NaC$_4$ (Immm, #71); r2SCAN+rVV10; mass density: 1.53 g cm⁻³; formation energy ΔE$_{cp}$ relative to the most competing phases: 32 meV/atom; cohesive energy E$_c$: 6.36 eV atom⁻¹; DOS at E$_F$: 0.19 per eV per atom
YAGG (Al$_2$Ga$_3$Y$_3$O$_{12}$); r²SCAN; calculated E$_{gap}$: 4.6 eV
BeAs$_2$ (C2/c, #15), temperature: 300; Boltzmann equation in PET-MAD, on a structure that the potential relaxed and DFT didn't; average lattice thermal conductivity at room temperature from the Boltzmann transport equation with a machine-learned potential: 40.95 W/m·K; κ$_L$ along the highest-κ$_L$ direction (BTE, MLIP, 300 K): 43.85 W/m·K; phonon thermal conductivity κ$_{ph}$ in the direction where it is lowest, from the Boltzmann equation with an ML potential at room temperature: 35.58 W/m·K; lattice thermal conductivity anisotropy ratio κ$_{max}$/κ$_{min}$ at room temperature (BTE, machine-learned potential): 1.23; average isotopically pure lattice thermal conductivity at room temperature (BTE, machine-learning potential): 40.95 W/m·K; average phonon linewidth as a percentage of frequency at room temperature from a BTE calculation with a machine learning potential (MLP): 0.35 %
Au$_3$AgRb$_3$ (Cmcm, #63); r2SCAN+rVV10; lowest optical phonon frequency at Γ: 22 cm-1; highest Γ-point phonon frequency without LO–TO splitting: 152 cm-1
PtN$_2$ (Pa-3, #205), temperature: 600, bands: hse06, carriers: electrons, doping: 21; strained cells' stresses (r2SCAN); longitudinal elastic modulus (AMSET input): 594 GPa
In$_4$Rh$_3$Ru (Im-3m, #229); PBEsol; line resistivity at 8 nm linewidth and 300 K (square cross-section): 44.0 μΩ-cm
Zn3GeAs2Se2 (P-4m2); r2SCAN+rVV10; calculated E$_{gap}$: 0.5 eV
V$_2$Ti (P-3m1, #164), (10-11) surface; r2SCAN+rVV10; surface energy γ: 2.4 J/m^2
Rh$_2$GeSiTe$_2$ (P2$_1$, #4); HSEsol; formation energy from the elements: -0.7 eV atom⁻¹
Co3Mn10N13 (C2/m); r²SCAN; max. atomic moment: 3.23 μ_B; volume magnetization μ$_{0M}$: 0.00 T; modulus of the electron spin polarization P(E$_F$): 0.00 %; E(lowest non-FM order) − E(FM): -88 meV per magnetic atom
Ag2BeSiO4 (Pc); r²SCAN; shear elastic modulus: 43 GPa; E: 117 GPa
Al$_4$PtPd (P4/mmm, #123), spin-orbit: if heavy; the bands' velocities (r2SCAN, with PBEsol's spin-orbit correction); ħω_p (r2SCAN, incl. any SOC correction): 7.45 eV
In$_8$Zn$_2$Ag$_7$Eu$_2$ (C2/m, #12); r²SCAN; V/N: 21 Å³ per atom
orthorhombic Ag2BeSiSe4 (Pmn21); HSE06; calculated E$_{gap}$: 1.9 eV
CdBe2Te3 (Cc), (010) surface; r2SCAN+rVV10; surface energy γ: 0.5 J/m^2
NbTe$_2$ (P6$_3$/mmc, #194); r2SCAN+D4; V/N: 28 Å³ per atom [lab value: NbTe2 (C2/m): volume 26.20 Å³/atom (diffraction)]
LiBO$_2$ (R-3m, #166); HSE06; calculated minimum direct band gap: 6.30 eV [lab value: LiBO2 (P21/c): optical gap 7.56 eV (vacuum-UV transmission cutoff)]
low tridymite (SiO$_2$) (Cc, #9); r²SCAN; V/N: 15 Å³ per atom [lab value: volume 14.74 Å³/atom (298 K, diffraction)]
Th$_2$YH$_6$ (P-3m1, #164); PBEsol; formation energy from the elements: -0.6 eV atom⁻¹
Be2(BO3)F (R32), (0001) surface, another cut; r²SCAN (remark: may be polar); surface energy γ: 2.0 J/m^2
InLiSeS (F-43m, #216); r2SCAN+rVV10; V/N: 20 Å³ per atom
Sn$_4$PdCo$_2$ (R-3m, #166); PBEsol; shear elastic modulus: 50 GPa; E: 132 GPa
Sr$_2$WO$_6$ (P2$_1$/c, #14); r2SCAN+rVV10; mass density: 5.32 g cm⁻³; formation energy ΔE$_{cp}$ relative to the most competing phases: 110 meV/atom; cohesive energy E$_c$: 5.85 eV atom⁻¹
HfTeS (C2/m, #12), temperature: 300, bands: hse06, doping: 20; Boltzmann transport at a constant relaxation time (r2SCAN's bands fitted to HSE06's, with spin-orbit coupling); S (n-type, 10²⁰ cm⁻³, 300 K, constant τ): -75 μV/K; inertial (conductivity) effective mass at room temperature with 10²⁰ electrons/cm³: 0.56 mₑ; Fermi surface complexity factor at room temperature for an electron concentration of 10²⁰ cm⁻³: 3.9; thermopower at room temperature for hole doping of 10²⁰ cm⁻³ within the constant scattering time approximation: 62 μV/K; hole m*$_{cond}$ at p = 10²⁰ cm⁻³ and 300 K: 0.25 mₑ; p-type Fermi surface complexity factor N$_v$*K* at 10²⁰ cm⁻³ and 300 K: 2.8
Ti$_{15}$ZnMg$_4$N$_{20}$ (P4/m, #83); r²SCAN; variation of reflectance R with polarisation at 633 nm: 0 points; avg. imaginary dielectric constant from band-to-band transitions (800–2500 nm): 4.5; mean absorption cross section per unit volume of a small sphere in water at wavelengths from 700 to 1350 nm: 21.0 μm² per μm³; mean absorption cross section per unit volume of a small sphere in water at wavelengths from 400 to 700 nm: 12.6 μm² per μm³
SnCuCs$_3$Te$_4$ (P2$_1$2$_1$2$_1$, #19); r²SCAN; net magnetization: 0.0 μ_B/atom
SnNi$_2$Mg (Fm-3m, #225); a learned potential, quasi-harmonic to first order, on a structure that the potential relaxed and DFT didn't; orientationally averaged coefficient of linear thermal expansion α at room temperature from a machine-learned interatomic potential: 16.2 10⁻⁶/K; mean α$_L$ (ML potential, 300–1000 K): 16.9 10⁻⁶/K; Grüneisen parameter γ at room temperature (MLIP): 2.17; constant-volume temperature derivative of pressure at room temperature from a machine-learned force field: 5.91 MPa/K; axial thermal expansivity along a at room temperature using a machine-learned force field: 16.2 10⁻⁶/K; linear thermal expansivity parallel to b at room temperature (machine-learned force field): 16.2 10⁻⁶/K
BiBaAgTe$_3$ (Pnma, #62), temperature: 300; Boltzmann equation in PET-MAD, on a structure that the potential relaxed and DFT didn't; average phonon linewidth as a percentage of frequency at room temperature from a BTE calculation with a machine learning potential (MLP): 10.82 %
Zr$_7$N$_8$ (Fm-3m, #225); r²SCAN; formation energy from the elements: -1.9 eV atom⁻¹
CuBaKRb (P-3m1, #164); r²SCAN; V/N: 57 Å³ per atom
Cd$_2$Hg$_2$GeS$_6$ (Cc, #9), (100) surface; r2SCAN+rVV10; surface energy γ: 0.5 J/m^2
Sr2RuC18H18Br6 (P-3); r2SCAN+rVV10; shear elastic modulus: 30 GPa; E: 73 GPa